We ran scalar-relativistic LDA on the neon–rhenium neutral-atom pair in isolation (head-on impact, CM-frame energies, lowest electronic state obtained) (remark: not checked against measurements; lacks spin-orbit coupling, which matters here) and found that its distance of closest approach (at 1 eV) is 2.075 Å, its distance of closest approach (at 3 eV) is 1.779 Å, its distance of closest approach (at 10 eV) is 1.464 Å, its distance of closest approach (at 30 eV) is 1.214 Å and its distance of closest approach (at 100 eV) is 0.943 Å.

When the Cᵢ defect in monoclinic hafnium oxide (overall spin moment 0 μB when the defect charge is 0, 1 μB when it is -1, metastable arrangement when it is -1) is calculated with DD-r2SCAN (remark: a lower electronic state was found; one charge is never the lowest (negative U); the host also self-traps holes; such values missed their lab check), the vertical emission energy if radiative (hole capture at charge -1) is 2.82 eV and the vertical photoionization energy (hole release from charge 0) is 6.57 eV.

When P in place of one Ir atom 2.2 Å below the Ir(111) surface is calculated with RPBE on rescaled rev-vdW-DF2 geometries (remark: the same calculation in rev-vdW-DF2 missed its lab check on pure metals), the substitution energy (P taken from gaseous PH3 minus 3/2 H2, Ir returned to solid Ir) is 0.90 eV and the segregation energy (from the like site 4.4 Å deep, negative if this site is favored) is -0.55 eV.

When gaseous SeHPh (name: hydrido(phenyl)selenium) is calculated with CCSD(T)//ωB97X-D3(BJ) (remark: not checked against measurements), the vertical ionization energy is 8.27 eV and the adiabatic ionization energy is 8.20 eV.

When aniline adsorbed on dried amorphous SiO2, with strained, exposed Si and 1.4 free OH per nm² (adsorbed as the whole molecule, 0.69 per square nanometre) is calculated with RPA+rSE@PBEsol//r2SCAN+rVV10 (remark: the same calculation in CCSD(T)-corrected RPA+rSE missed its lab check; one small patch, and a learned potential made the glass; the surface is metastable, as it has a lower form), the adsorption energy (negative if bound) is -1.80 eV.

We ran ωB97M(2)//PBE0-D3(BJ) on the gas-phase reaction HfCp2(OH)2 → HfCp2(OH) + OH (remark: not checked against measurements) and found that its bond dissociation enthalpy at 298 K is 471.4 kJ/mol.

When BaPd5 [P6/mmm] (r2SCAN structure) is calculated with r2SCAN+SOC, the ballistic conductance per area (across the (0001) plane) is 0.755 ×10¹⁵ S/m², the ballistic conductance per area (across the (10-10) plane) is 0.517 ×10¹⁵ S/m², the ballistic conductance per area (across the (11-20) plane) is 0.520 ×10¹⁵ S/m² and the ballistic conductance per area (across the (10-11) plane) is 0.721 ×10¹⁵ S/m².

When the reaction CH3CC* → CH2CC* + H* on Co/Si-terminated CoSi(100) is calculated with rev-vdW-DF2, the C-H distance in the transition state (breaking bond) is 1.76 Å, the magnitude of the transition state's imaginary frequency (rigid slab) is 608 cm-1, the net Bader charge on the adsorbate in the transition state is -1.26 e and the zero-point correction to the forward barrier is -0.16 eV.

When the reaction SiHF3* → SiHF2* + F* on Ni/Si-terminated NiSi(010) (axes b < a < c) is calculated with harmonic transition-state theory on rev-vdW-DF2 (remark: this method missed its lab check on barriers; the saddle has no imaginary mode on a rigid slab), the log10 of the forward rate constant in s⁻¹ (200 °C) is 10.1, the log10 of the forward rate constant in s⁻¹ (300 °C) is 10.4, the log10 of the forward rate constant in s⁻¹ (400 °C) is 10.7, the log10 of the backward rate constant in s⁻¹ (300 °C, per site at unit coverages) is 5.6 and the log10 of the reaction probability per collision from the gas (300 °C) is -2.3.

When the reaction SiH4(g) → SiH3* + H* (dissociative adsorption) at two neighbouring rebonded atoms at a step's foot (bare Si and bare Si) on clean stepped Si(001)-2×1 with rebonded SB steps (4.73 nm² surface cell) is calculated with r2SCAN+rVV10 (remark: the steps were kept buckled, though a level form with spins is lower in some methods), the Si-Si distance at the transition state (a bond that the reaction forms) is 3.10 Å, the H-Si distance at the transition state (a bond that the reaction forms) is 1.82 Å, the Si-H distance at the transition state (a bond that the reaction breaks) is 1.62 Å and the lower bound on the transition state's imaginary frequency is 101 cm-1.

When B2 ScAg [Pm-3m] is calculated with RPBE, the lattice constant a is 3.479 Å. In the lab, it shows a = 3.412 Å (diffraction).

We ran HSE06 (relaxed in HSE06) on an O vacancy holding two H in amorphous In-Ga-Zn oxide (In:Ga:Zn = 1:3:2) (remark: a learned potential made the glass; not checked against measurements; the RPA puts such levels lower in energy) and found that its standard deviation over sites of the transition level (+2/0) is 0.23 eV and its standard deviation over sites of the transition level (+2/0, after any downhill hop at each charge) is 0.33 eV.

When TaCl₅ on 4H-SiC(0001) terminated by one OH group per surface Si atom (adsorbed as the whole molecule, 1.02 per square nanometre) is calculated with r2SCAN+rVV10 (remark: an idealized termination), the deformation energy of the surface is 0.02 eV, the deformation energy of the adsorbate is 0.11 eV, the interaction energy of the deformed adsorbate and surface is -0.60 eV, the nonlocal dispersion term of the adsorption energy is -0.40 eV, the zero-point energy change on adsorption is 0.01 eV and the highest harmonic wavenumber of the adsorbate is 428 cm-1.

We ran PBEsol ΔSCF on r2SCAN+rVV10 geometries on an F atom (bonded to Si; one of 2 alike) of intact adsorbed SiF2 on Ru(0001) (clean surface) (surface coverage 0.99 nm⁻²) (remark: its lab check passed, but had no case like this) and found that its core-level F 1s binding energy (from the Fermi level, calibrated to one measured line) is 685.10 eV.

When the reaction PH3(g) + H* → PH2* + H2(g) (exchange with a surface group; the two bonds swap partners) at a surface Si atom on H-covered Si(001)-2×1, with one Ge atom just under the site (2.36 nm² surface cell) is calculated with transition-state theory on ωB97M-V//r2SCAN+rVV10 with a CCSD(T) cluster correction (remark: not checked against measurements), the log10 of the rate of crossing the barrier in s⁻¹ (from the gas at 1 Torr, per free site, 400 °C) is -14.1, the log10 of the rate of crossing the barrier in s⁻¹ (from the gas at 1 Torr, per free site, 600 °C) is -10.1, the log10 of the rate of crossing the barrier in s⁻¹ (from the gas at 1 Torr, per free site, 800 °C) is -7.6, the log10 of the rate of crossing the barrier in s⁻¹ (from the gas at 1 Torr, per free site, 1000 °C) is -5.8, the log10 of the rate constant of crossing the barrier in s⁻¹ (from the adsorbed state, 400 °C) is -6.4 and the log10 of the rate constant of crossing the barrier in s⁻¹ (from the adsorbed state, 600 °C) is -2.2.

When the formation of Mo(HF)(NH)F₄* from Mo(NH₂)F₅* on the Mo/N-terminated (001) surface of β-Mo₂N is calculated with RPBE//rev-vdW-DF2 (remark: only an estimate, as no saddle converged; further bonds break past the saddle; the top lies below the separated reactants or products), the activation barrier from the adsorbed reactant is 0.85 eV.